First-principles data

With r²SCAN, we obtain for IrLaSr in P2_1/m, monoclinic a density of 7.21 g/cm³, an energy above competing phases of 23 meV/atom, a cohesive energy of 4.79 eV/atom and a states at Fermi level of 0.43 per eV per atom. With r²SCAN+U, we obtain for Ti2VO4 in C2/m a volume of 11.2 Å³/atom. Calculations on SbS in P-3m1, trigonal with vdW-DF-cx yield a net moment of 0.00 μB/atom. With HSEsol, we obtain for FeBaF4 in Cmc2_1, orthorhombic a volume of 14.8 Å³/atom. As measured, it has a volume of 15.33 Å³/atom (diffraction). Calculations on chalcopyrite GaCuS2 in I-42d, tetragonal with HSEsol, of the electrons alone, at long wavelengths yield a refractive index of 2.544 and a birefringence of 0.005. Measurements on GaCuS2 (I-42d) find a refractive index of 2.67 (chalcopyrite) and a size of the birefringence of 0.0057 (ne < no). Calculations on the (1 1 0) surface plane of CdFe2Sc6 in Immm, orthorhombic with r²SCAN yield a surface energy of 1.21 J/m2. With Boltzmann equation in PET-MAD, on a structure that the potential relaxed and DFT didn't, we obtain for AlF3 in R-3c, rhombohedral (temperature: 300) a share of the lattice thermal conductivity that is tunnelling between modes at 300 K by the Boltzmann equation in a learned potential of 2.92 %, a share of the heat-carrying phonons' scattering that is by four-phonon collisions at 300 K by the Boltzmann equation in a learned potential of 7.4 %, a free path beyond which half of the heat is carried at 300 K by the Boltzmann equation in a learned potential of 12.1 nm, a lattice thermal conductivity along a at 300 K by the Boltzmann equation in a learned potential of 17.20 W/(m K), a lattice thermal conductivity along b at 300 K by the Boltzmann equation in a learned potential of 17.20 W/(m K) and a lattice thermal conductivity along c at 300 K by the Boltzmann equation in a learned potential of 24.36 W/(m K). In experiments on AlF3 (phase not stated), the thermal conductivity is 0.31 W/(m K) (cross-plane, 0.194-0.544 um film on sapphire). With r²SCAN, we obtain for D022 TiAl3 in I4/mmm a width of the hyperbolic range of photon energy of 0.00 eV, a chroma C* of 6, a lightness L* of 79, a redness a* of -5, a yellowness b* of 2 and a least plasma energy over polarisations of 4.15 eV. With r²SCAN, with independent particles, we obtain for BiTl3Au in C2/m, monoclinic a film's extinction coefficient k at 193 nm of 1.70, a film's refractive index n at 193 nm of 0.74 and a thickness for an optical density of 3 at 193 nm of 68 nm. With r²SCAN, we obtain for Bi12BO20 in I23 a density of 9.31 g/cm³, an energy above competing phases of 42 meV/atom, a cohesive energy of 4.08 eV/atom and a states at Fermi level of 0.30 per eV per atom. Calculations on VSnO4 in I4_1md, tetragonal with HSE06 yield a calculated least direct gap of 2.74 eV and a calculated band gap with spin-orbit coupling of 2.74 eV. With HSE06, we obtain for KLiZn3O4 in Cm (temperature: 300) a lattice thermal conductivity along c at 300 K by the Boltzmann equation in HSE06 of 2.82 W/(m K). Calculations on Sn2Ca2AsP3 in C2, monoclinic with r²SCAN+rVV10 yield a volume of 26.9 Å³/atom. Calculations on InTeS in P21/c with r²SCAN+rVV10 yield a volume of 27.6 Å³/atom. With r²SCAN, we obtain for Ir3B2 in Fdd2, orthorhombic a shear modulus of 87 GPa and a Young's modulus of 238 GPa. Calculations on Co7Ni2 in P-31m with r²SCAN yield a largest atomic moment of 2.04 μB, a magnetisation of 1.72 T, a size of the spin polarisation at Fermi level of 71 % and a lead of parallel spins over the best other order of 102 meV per magnetic atom. With HSE06, we obtain for Cs2P2S6 in Immm a calculated band gap of 2.91 eV. With r²SCAN, we obtain for Ti2N in Fd-3m an energy of formation of -1.37 eV/atom. Experimentally, Ti2N (P42/mnm) has a formation enthalpy of -397.4 kJ/mol (handbook value quoted as experimental). Calculations on CoZn4 in P213 with r²SCAN yield a shear modulus of 40 GPa and a Young's modulus of 106 GPa. Calculations on BaTe4O9 in C2/c, monoclinic with HSE06 yield a calculated least direct gap of 4.42 eV. With r²SCAN, we obtain for Mo8Ta in I4/mmm, tetragonal a density of 11.02 g/cm³, an energy above competing phases of 3 meV/atom, a cohesive energy of 5.95 eV/atom and a states at Fermi level of 0.44 per eV per atom. With AMSET without the carriers' screening of phonons (r²SCAN's bands fitted to HSE06's, with spin-orbit coupling), we obtain for IrLaO3 in Pnma, orthorhombic a share of polar phonons in the pure crystal's scattering of electrons at 900 K of 80 %, a ratio of the best axis's peak power factor with electrons at 900 K by AMSET to the worst axis's at that doping of 2.3, a peak power factor with electrons at 900 K by AMSET along the best axis of 13.5 μW/(cm K²), a conductivity with 10¹⁹ electrons per cm³ at 900 K by AMSET of 2 S/cm and a mobility with 10¹⁹ electrons per cm³ at 900 K by AMSET of 1 cm²/(V s). With Boltzmann equation in r²SCAN, we obtain for Sc2GeP in Cmcm, orthorhombic (remark: without scattering by electrons; metallic, and in good metals electrons carry most of the heat; the lattice part leaves out scattering by electrons, so may be too high) a ratio of the best direction's lattice thermal conductivity to the worst's at 300 K by the Boltzmann equation in r2SCAN of 3.02, a lattice thermal conductivity in its worst direction at 300 K by the Boltzmann equation in r2SCAN of 6.04 W/(m K) and a mean lattice thermal conductivity in r2SCAN at 300 K of 14.1 W/(m K). With r²SCAN, we obtain for Fe2CaO4 in Cmcm, orthorhombic (remark: without scattering by spins) a lattice thermal conductivity along a at 300 K by the Boltzmann equation in r2SCAN of 4.60 W/(m K), a lattice thermal conductivity along b at 300 K by the Boltzmann equation in r2SCAN of 4.00 W/(m K), a lattice thermal conductivity along c at 300 K by the Boltzmann equation in r2SCAN of 4.16 W/(m K), a mean lattice thermal conductivity with one isotope of each element at 300 K by the Boltzmann equation in r2SCAN of 4.26 W/(m K) and a lattice thermal conductivity in its best direction at 300 K by the Boltzmann equation in r2SCAN of 4.60 W/(m K).